DFT results

Crystal, Symmetry, System, experiment, Functional, Remark, Result
tetragonal NbCu2, "I4/mmm, no. 139", "(1 1 0) face, film 9.6 angstroms in thickness", -, HSE12s, -, workfunction 4.03 eV
tetragonal Zr4Al, "I4/m, no. 87", "(1 1 0) face, film 19.8 angstroms in thickness", -, DFT (LDA), doubtful: it includes the strain energy of another functional's geometry, surface energy σ 2.31 J m⁻²
hexagonal CaY3, "P63/mmc, no. 194", -, -, MGGAC, -, DOS near E_F (about ±0.2 eV) 2.086 states/eV per atom
trigonal BaBi2O6, "P-31m, no. 162", "(11-20) face, film 5.6 angstroms in thickness", bulk BaBi2O6 (P-31m): optical gap = 1.93 eV (diffuse reflectance), N12-SX, -, computed band gap 2.97 eV
orthorhombic ordered Mg0.2Zn0.8O, "Immm, no. 71", "(0 1 0) face, film 8.5 angstroms in thickness", "Mg0.2Zn0.8O (alloy, Fm-3m): smallest direct gap = 4.73 eV (film, abstract says band gap)", DFT-HSE06, -, computed E_g (direct) 2.838 eV
LuSi2TaO8, I-4m2, "neutral O vacancy (site 1 of 2), 36-atom cell", -, DFT-PBEsol, -, computed maximum gap around the Fermi energy 1.898 eV; computed highest occupied to lowest unoccupied eigenvalue gap 1.898 eV
monoclinic ZrNbSe4, "P2/m, no. 10", "two-dimensional structure, 1L", -, HISS+SOC, doubtful, workfunction 5.21 eV
triclinic La6CN2, "P-1, no. 2", "(1 0 0) face, film 10.7 angstroms in thickness", -, DFT (LDA), -, workfunction 2.53 eV
monoclinic Mn2Pd6Ag, "C2/m, no. 12", "(1 0 0) face, film 8.2 angstroms in thickness", -, PET-OMat-S (machine-learned potential), not the ground state, surface energy σ 1.57 J m⁻²
monoclinic GeCu2O4, "C2/c, no. 15", "Cr_Ge defect, sublattice concentration 1/4", -, MS2, -, computed highest occupied to lowest unoccupied eigenvalue gap 0.669 eV
rhombohedral In3Ga2As4Sb, "R3m, no. 160", "Hg_Ga defect (site 2 of 2), sublattice concentration 1/8", -, PBEsol+D3(BJ), doubtful, net spin magnetisation per cell 0.029 μB; largest atomic spin magnetic moment 0.002 μB
tetragonal Ti2NbGe2, "P4/mbm, no. 127", -, -, DFT-r2SCAN, -, average volume per atom 16.2 A^3/atom
hexagonal Zr3Au3Cu2, "P-62m, no. 189", "Hf_Zr defect, sublattice concentration 1/9", -, DFT-HSE06, -, ΔE_sub 0.08 eV
tetragonal WMoCr, "P4/nmm, no. 129", "(1 0 0) face, film 7.6 angstroms in thickness", -, DFT-r2SCAN, -, average nearest-neighbour interatomic distance 2.508 angstrom; vertical distance between the film's topmost and bottommost nuclei 6.031 angstrom; shortest interatomic distance d_min 2.342 angstrom
monoclinic Sn3PtS8, "P2/m, no. 10", "two-dimensional structure, 1L", -, rev-vdW-DF2, -, electron affinity (EA) 5.03 eV
Sc6C2Bi3, I4/mmm, -, -, DFT-PBEsol, -, E_f -0.68 eV per atom
rhombohedral YSc2Pd4Zn, "R-3m, no. 166", "(11-20) face, film 9.1 angstroms in thickness", -, r²SCAN+SOC, -, computed band gap 0.00 eV
VO2, I4/m, -, -, DFT (LDA), -, DOS near E_F (about ±0.4 eV) 0.516 states/eV per atom; spin polarization ratio near the Fermi energy 80.85 %; largest atomic spin magnetic moment 0.982 μB
tetragonal K2Sc2As2O, "I4/mmm, no. 139", "neutral V_O defect, 35-atom simulation cell, with respect to the elemental phases", -, DFT-PBEsol, -, defect formation enthalpy ΔH_f 6.26 eV
orthorhombic Ni5Ag3, "Fmmm, no. 69", -, -, DFT-PBEsol, -, magnetic moment per atom 0.27 Bohr magnetons per atom
anti-ThCr2Si2-type La2BiO2, -, -, -, vdW-DF3-opt1, -, DOS near E_F (about ±0.4 eV) 0.176 states/eV per atom
triclinic Ti4TaMo3C6, "P1, no. 1", -, -, HISS+SOC, -, computed band gap 0.00 eV
Bi2Si3O9, P63/m, "Co substituting for Bi, 1 in 4", -, DFT-HSE06, doubtful: it includes the strain energy of another functional's geometry, ΔE_sub 1.53 eV
orthorhombic BaNiGe, "Cmce, no. 64", "(0 0 1) face, film 11.6 angstroms in thickness", -, r²SCAN+rVV10, -, workfunction 3.98 eV
orthorhombic CoSi, "Pnma, no. 62", "(1 0 0) face, film 10.6 angstroms in thickness", CoSi (P213): work function = 4.87 eV (polycrystal), PBEsol+SOC, -, workfunction 4.96 eV
trigonal HfSn3S4Se4, "P3m1, no. 156", -, -, DD-PBE0, -, computed maximum gap around the Fermi energy 1.256 eV; computed highest occupied to lowest unoccupied eigenvalue gap 1.256 eV
monoclinic Hf2Mo3Ge4, "P21/c, no. 14", -, -, DFT-r2SCAN, -, lattice constant a 6.842 angstrom; cell parameter along the b axis 6.840 angstrom; c lattice constant 6.706 angstrom; mass density 10.53 g/cc; average nearest-neighbour interatomic distance 2.584 angstrom; β (conventional cell) 109.9 degrees
Pb3SnS4, Pmn21, "neutral Pb vacancy (site 1 of 2), 32-atom cell, from the pure elements", -, DFT (LDA), doubtful: it includes the strain energy of another functional's geometry, defect formation enthalpy ΔH_f 2.13 eV
tetragonal Ca2Ru3CoGe4, "P-4m2, no. 115", "Os_Ru defect (site 1 of 3), sublattice concentration 1/9", -, rev-vdW-DF2, -, DOS near E_F (about ±0.4 eV) 0.580 states/eV per atom
hexagonal Mg3Sc3CuGe2, "P-62m, no. 189", "(10-10) face, film 6.0 angstroms in thickness", -, DFT-r2SCAN, -, workfunction 3.39 eV
SnSe, I4/mmm, "(110) surface, 9.1 Å film", "SnSe (orthorhombic (GeS-type, Pnma)): ionisation energy = 4.92 eV ((100) face, XPS secondary cut-off)", DFT-PBEsol, -, ionization energy 4.37 eV
rhombohedral KNa2Au3As2, "R-3m, no. 166", "neutral V_As defect, supercell size: 32 atoms", -, DFT-r2SCAN, doubtful, net spin magnetisation per cell 0.306 μB; largest atomic spin magnetic moment 0.010 μB